| compound | symmetry | system | method | remark | result | experimental value |
|---|---|---|---|---|---|---|
| ScInN2 | Amm2 | neutral Sc-on-In antisite (site 2 of 3), 24-atom cell, from the pure elements | PBE | - | defect formation enthalpy ΔHf -4.63 eV | - |
| Cs2SiCl6 | Fm-3m | - | PBEsol | - | theoretical band-gap energy 3.25 eV | - |
| hexagonal LiBC | P63/mmc, #194 | (11-20) facet, thickness t = 8.2 Å | r²SCAN | - | ionization potential 4.71 eV | - |
| ZrGa2-type TiAl2 | - | (100) facet, thickness t = 3.9 Å | r²SCAN | - | surface energy per unit area 1.87 J/m2 | - |
| Nb2AlC MAX phase | - | neutral Va(Al) center, biaxially strained by -0.75% in the (0001) plane (ordered-cell indices), supercell of 32 atoms | PBE | - | average outward relaxation of the first-neighbor shell around the defect -0.013 Å; greatest distance moved by any host atom 0.074 Å | - |
| SnF2 | P41212 | (001) surface, 10.6 Å film | LDA | doubtful: it includes the strain energy of another functional's geometry | surface energy per unit area 0.36 J/m2 | - |
| NaI | Fm-3m | (110) surface, 6.8 Å film | HSE06 | - | theoretical band-gap energy 3.94 eV | bulk NaI (Fm-3m): band gap = 5.9 eV (at an uncertain temperature) |
| FeB-type TiB | - | (001) facet, thickness t = 4.5 Å | PBE | - | density of states N(E) averaged over approximately EF ± 0.2 eV 1.001 states/eV per atom | - |
| Si2GeSn | R3m | (11-20) surface, 6.1 Å film, hydrogen-capped | PBEsol | - | ionization potential 4.74 eV | - |
| trigonal ZrTa5C6 | P-3m1, #164 | - | PBE | - | a 3.191 Å; c-axis length 15.64 Å | - |
| rhombohedral Li2TaNbO6 | R-3, #148 | (11-20) facet, thickness t = 5.2 Å | PBE | - | mean nearest-neighbour distance 1.883 Å; extent of the slab's atomic coordinates along the surface normal 4.782 Å; min. internuclear distance 1.782 Å | - |
| rhombohedral ScAlO3 | R-3c, #167 | - | PBE | - | formation energy per atom -3.15 eV/atom | - |
| TaNbO5 | Pm | H substituting for O (next to 2 Ta), 1 in 20 | SevenNet-0+D3(BJ) (machine-learned potential) | - | energy of substitution 3.60 eV | - |
| L12 Ni3Fe | Pm-3m | (111) surface, 10.2 Å film | vdW-DF-C09 | doubtful: it includes the strain energy of another functional's geometry | surface energy per unit area 2.82 J/m2 | - |
| InAuCuSb | P3m1 | (11-20) surface, 4.3 Å film | PET-OMat-S (machine-learned potential) | - | surface energy per unit area 0.59 J/m2 | - |
| PdPTe | Cm | (010) surface, 5.4 Å film | LDA | - | workfunction 4.94 eV | - |
| WZ AlAs | - | (10-10) facet, thickness t = 7.0 Å | LDA | - | ionization potential 5.59 eV | AlAs (F-43m): ionisation energy = 6 eV |
| monoclinic TlGa3Ge4Te4 | Cm, #8 | two-dimensional structure, thickness of 2 layers | PBE0+D3(BJ) | doubtful: the step to a band edge, which was taken from another method's bands, may not hold here | theoretical band-gap energy 1.09 eV | - |
| W2MoS3Se3 | Cm | sheet, 1 layer | rev-vdW-DF2 | doubtful | electron affinity χ 4.05 eV | - |
| tetragonal NbC | I4/mmm, #139 | N(C) center, (001)-oriented, in-plane biaxial strain of +1.6%, 1 of 16 sites doped | PBE | - | energy of substitution -1.02 eV | - |
| orthorhombic V5B2Si | Fmmm, #69 | C(B) center, sublattice concentration 1/8 | TPSS | doubtful: it includes the strain energy of another functional's geometry | energy of substitution 0.25 eV | - |
| LiO4I | I41/a | sheet, 3 layers | PBEsol+D3 | - | cleavage energy 0.76 J/m2 | - |
| monoclinic Ta2WMoN4 | Cm, #8 | (010) facet, thickness t = 6.1 Å | PBEsol | - | surface energy per unit area 1.41 J/m2 | - |
| HfTa2Mo2C5 | C2/m | neutral C interstitial, 30-atom cell, from the pure elements | RPBE | doubtful: it includes the strain energy of another functional's geometry | defect formation enthalpy ΔHf 4.58 eV | - |